Simulation summary

Within r2SCAN meta-GGA, BiHoNi [F-43m, no. 216] is found to have an elastic constant (C11) of 188 GPa, an elastic constant (C12) of 43.2 GPa and an elastic constant (C44) of 48.7 GPa.

double perovskite Ba2MoO6Zn was studied in r2SCAN meta-GGA, where its mean on site force constant (Ba) equals 112 N/m, its mean on site force constant (Zn) equals 103 N/m, its mean on site force constant (Mo) equals 539 N/m and its mean on site force constant (O) equals 171 N/m.

Within r²SCAN+SOC, holes in CdMgTe2 [I-42d, no. 122] is found to have a highest power factor over relaxation time (300 K) of 7.1 ×10¹⁰ W/(m K² s), a highest power factor over relaxation time (600 K) of 21 ×10¹⁰ W/(m K² s) and a highest power factor over relaxation time (900 K) of 37 ×10¹⁰ W/(m K² s).

CaAl2Si2-type As2BaCd2 was studied in r²SCAN+rVV10, where its highest phonon frequency equals 194 cm-1, its highest longitudinal phonon frequency at gamma equals 194 cm-1, its mean phonon frequency equals 113 cm-1, its Debye temperature of the mean phonon frequency equals 218 K, its widest phonon gap equals 14 cm-1 and its zero point energy equals 21.1 meV/atom.

Holes in SSn [Cmc21, no. 36] was studied in HSE06+SOC, where its Seebeck coefficient at 300 K (doping 1e+18 per cm³) equals 425 μV/K, its Seebeck coefficient at 300 K (doping 1e+19 per cm³) equals 233 μV/K, its Seebeck coefficient at 300 K (doping 1e+20 per cm³) equals 86 μV/K and its Seebeck coefficient at 300 K (doping 1e+21 per cm³) equals 44 μV/K.

Within r²SCAN+SOC, conduction electrons in pyrochlore La2O7Zr2 is found to have a Seebeck coefficient at 600 K (doping 1e+18 per cm³) of -680 μV/K, a Seebeck coefficient at 600 K (doping 1e+19 per cm³) of -482 μV/K, a Seebeck coefficient at 600 K (doping 1e+20 per cm³) of -294 μV/K and a Seebeck coefficient at 600 K (doping 1e+21 per cm³) of -149 μV/K.

Within r2SCAN meta-GGA, La4O7Se3Si2 [I41/amd, no. 141] (remark: without LO-TO splitting) is found to have a highest zone-center phonon frequency of 992 cm⁻¹.

La2O5Si [C2/c, no. 15] was studied in r2SCAN meta-GGA, where its highest phonon frequency equals 1018 cm-1, its highest longitudinal phonon frequency at gamma equals 1018 cm-1, its mean phonon frequency equals 371 cm-1, its Debye temperature of the mean phonon frequency equals 711 K, its widest phonon gap equals 283 cm-1 and its zero point energy equals 69.0 meV/atom.

Within r2SCAN meta-GGA, In2AlN3 [Cmc21] is found to have an electron Frohlich coupling of 0.390, an electron polaron binding of 31 meV, an electron polaron mass of 0.17 m_e, a hole Frohlich coupling of 1.27, a hole polaron binding of 101 meV and a hole polaron mass of 2.3 m_e.

Within r²SCAN+rVV10, Fr2NaCmBr6 [Fm-3m] (remark: without LO-TO splitting) is found to have a highest zone-center phonon frequency of 185 cm⁻¹.

Within r²SCAN+U, ZnCo3F8 [C222] is found to have a rms displacement along one axis at 0 K (Zn) of 0.045 Å, a rms displacement along one axis at 0 K (Co) of 0.044 Å and a rms displacement along one axis at 0 K (F) of 0.063 Å.

Within r²SCAN+U+rVV10, Ba2S4V [P21/m, no. 11] (remark: without LO-TO splitting) is found to have a highest zone-center phonon frequency of 474 cm⁻¹.

Holes in Bi2IO4Pr [P4/mmm, no. 123] was studied in HSE06 hybrid DFT, where its Seebeck coefficient at 600 K (doping 1e+18 per cm³) equals 680 μV/K, its Seebeck coefficient at 600 K (doping 1e+19 per cm³) equals 482 μV/K, its Seebeck coefficient at 600 K (doping 1e+20 per cm³) equals 285 μV/K and its Seebeck coefficient at 600 K (doping 1e+21 per cm³) equals 113 μV/K.

BO3Y [Cmcm, no. 63] was studied in r2SCAN meta-GGA, where its highest mode slope equals 5.7 cm-1/GPa, its highest mode Gruneisen parameter equals 0.81, its least Gruneisen parameter of modes from 50 cm-1 equals 0.38 and its bulk modulus equals 173 GPa. Experiment gives BO3Y (monoclinic pseudo-vaterite, C2/c) a bulk modulus of 164 GPa (high-pressure powder XRD).

Within r²SCAN and HSE06, Eu3F10Rb [Fm-3m, no. 225] is found to have a strongest infrared line of 241 cm-1, a strongest infrared line's intensity of 1544 km/mol, a total infrared intensity of 4101 km/mol and a highest polar longitudinal frequency of 518 cm-1.

Within r2SCAN meta-GGA, YNiGa4 [Cmcm] is found to have a resistivity at 300 K of 22.0 μΩ cm.

FeO3S [R-3, no. 148] was studied in r²SCAN+U, where its highest phonon frequency equals 992 cm-1, its highest longitudinal phonon frequency at gamma equals 986 cm-1, its mean phonon frequency equals 411 cm-1, its Debye temperature of the mean phonon frequency equals 788 K, its widest phonon gap equals 167 cm-1 and its zero point energy equals 76.4 meV/atom.

Within r2SCAN meta-GGA, O9Sr4Ta2 [P63/m, no. 176] is found to have an electronic permittivity of 3.43, an ionic permittivity of 14.9, a refractive index of 1.85, a birefringence of 0.097, a reflectance below the gap of 0.089 and an electronic polarisability of 25.2 Å³ per formula unit.

Within r²SCAN+U, BaMnB2O5 [P21/c] (at 600 K) is found to have a median free path (heat carriers) of 13 nm, a median speed (heat carriers) of 2.6 km/s and a median lifetime (heat carriers) of 4.3 ps.

Holes in Hf2MgO5 [Cmcm, no. 63] was studied in HSE06+SOC, where its highest power factor over relaxation time (300 K) equals 14 ×10¹⁰ W/(m K² s), its highest power factor over relaxation time (600 K) equals 29 ×10¹⁰ W/(m K² s) and its highest power factor over relaxation time (900 K) equals 38 ×10¹⁰ W/(m K² s).

Within r²SCAN+rVV10, LaSe3Y [Pnma, no. 62] (temp. 600 K) is found to have a frequency below which heat is carried (50%) of 53 cm-1 and a frequency below which heat is carried (90%) of 126 cm-1.

Within r²SCAN+U, O4VZr [P2/c, no. 13] is found to have a mean on site force constant (Zr) of 303 N/m, a mean on site force constant (V) of 392 N/m and a mean on site force constant (O) of 228 N/m.

NaS7SiY3 [P63, no. 173] (temp. 300 K) was studied in r2SCAN meta-GGA, where its median free path (heat carriers) equals 30 nm, its median speed (heat carriers) equals 3.0 km/s and its median lifetime (heat carriers) equals 8.1 ps.

GaCrSe3 [Cmc21] (at 300 K) was studied in r²SCAN+rVV10, where its lattice thermal conductivity equals 11 W/(m K), its isotopically pure lattice thermal conductivity equals 11 W/(m K), its lattice thermal conductivity in 100 nm grains equals 5.6 W/(m K), its lattice thermal diffusivity equals 6.2 mm²/s, its isochoric heat capacity equals 1.73 MJ/(m³ K) and its heat capacity weighted anharmonic linewidth percent of frequency equals 0.64.

L21 AlHfPd2 was studied in r2SCAN meta-GGA, where its rms displacement along one axis at 298 K (Pd) equals 0.148 Å, its rms displacement along one axis at 298 K (Hf) equals 0.119 Å and its rms displacement along one axis at 298 K (Al) equals 0.115 Å.

Holes in Na2SO4 [Cmcm] was studied in r²SCAN+SOC, where its Seebeck coefficient at 600 K (doping 1e+18 per cm³) equals 755 μV/K, its Seebeck coefficient at 600 K (doping 1e+19 per cm³) equals 557 μV/K, its Seebeck coefficient at 600 K (doping 1e+20 per cm³) equals 360 μV/K and its Seebeck coefficient at 600 K (doping 1e+21 per cm³) equals 175 μV/K.

Ba2Mg2CuP3 [P63/mmc] was studied in r2SCAN meta-GGA, where its static dielectric constant equals 16.5.

GaVF4 [C2/c] was studied in r²SCAN+U (remark: without LO-TO splitting), where its highest zone-center phonon frequency equals 569 cm⁻¹.

Holes in C12H6Li2O4 [P21/c, no. 14] was studied in HSE06+SOC, where its Seebeck coefficient at 300 K (doping 1e+18 per cm³) equals 705 μV/K, its Seebeck coefficient at 300 K (doping 1e+19 per cm³) equals 507 μV/K, its Seebeck coefficient at 300 K (doping 1e+20 per cm³) equals 308 μV/K and its Seebeck coefficient at 300 K (doping 1e+21 per cm³) equals 110 μV/K.

Within r2SCAN meta-GGA, YCoSi2 [Cmcm] is found to have a rms displacement at 298 K (Y, a) of 0.071 Å, a rms displacement at 298 K (Y, b) of 0.073 Å, a rms displacement at 298 K (Y, c) of 0.072 Å, a rms displacement at 298 K (Co, a) of 0.080 Å, a rms displacement at 298 K (Co, b) of 0.075 Å and a rms displacement at 298 K (Co, c) of 0.076 Å.

Within HSE06 hybrid DFT, ZnC2S2O6F6 [R-3] is found to have an electronic permittivity of 2.21, a refractive index of 1.49, a birefringence of 0.024, a reflectance below the gap of 0.038 and an electronic polarisability of 14.4 Å³ per formula unit.

Within r2SCAN meta-GGA, K2O2Sn [P212121, no. 19] is found to have an elastic constant (C11) of 52.5 GPa, an elastic constant (C12) of 16.0 GPa, an elastic constant (C13) of 7.8 GPa, an elastic constant (C22) of 55.5 GPa, an elastic constant (C23) of 12.9 GPa and an elastic constant (C33) of 45.0 GPa.